Calculated properties

Task: estimate the HSE06 result for NaBaTiBiO6 (F-43m) (+1% biaxial strain in the (001) plane) (remark: doubtful: two programs disagree under PBEsol).
Answer: calculated minimum direct energy gap 2.224 eV

Task: estimate the r2SCAN0 result for CH4N2S (Pmc21) (at 4 GPa).
Answer: calculated minimum direct energy gap 5.292 eV

Q: What does LDA give for CsKO2 (C2/c)?
A: The calculated minimum direct energy gap is 1.950 eV.

Task: estimate the MGGAC result for Al2GaSe3 (C2/m) (on the lattice of Al2GaS3).
Answer: calculated minimum direct energy gap 2.758 eV

Q: What does HSE06 give for Ba2GaNbO6 (P4/mmm) (-2.4% uniaxial strain along [100], other dimensions held)?
A: The calculated minimum direct energy gap is 2.540 eV, the E_strain is 8.077 meV/atom and the σ (uniaxial, tension positive) is -8.580 GPa.

Measurements on unstrained Lu3NbO7 (alloy, Fm-3m) find a band gap of 3.8 eV (absorption edge in optical transmission).
Task: estimate the HSE06 result for Lu3NbO7 (Pnma) (on the lattice of La3NbO7).
Answer: calculated minimum direct energy gap 4.428 eV

Q: What does HSE06 give for CdMg2SSe2 (Imm2)?
A: The calculated minimum direct energy gap is 3.077 eV.

Q: What does HSEsol give for C7H7N5O2S (P-1)?
A: The calculated minimum direct energy gap is 4.838 eV.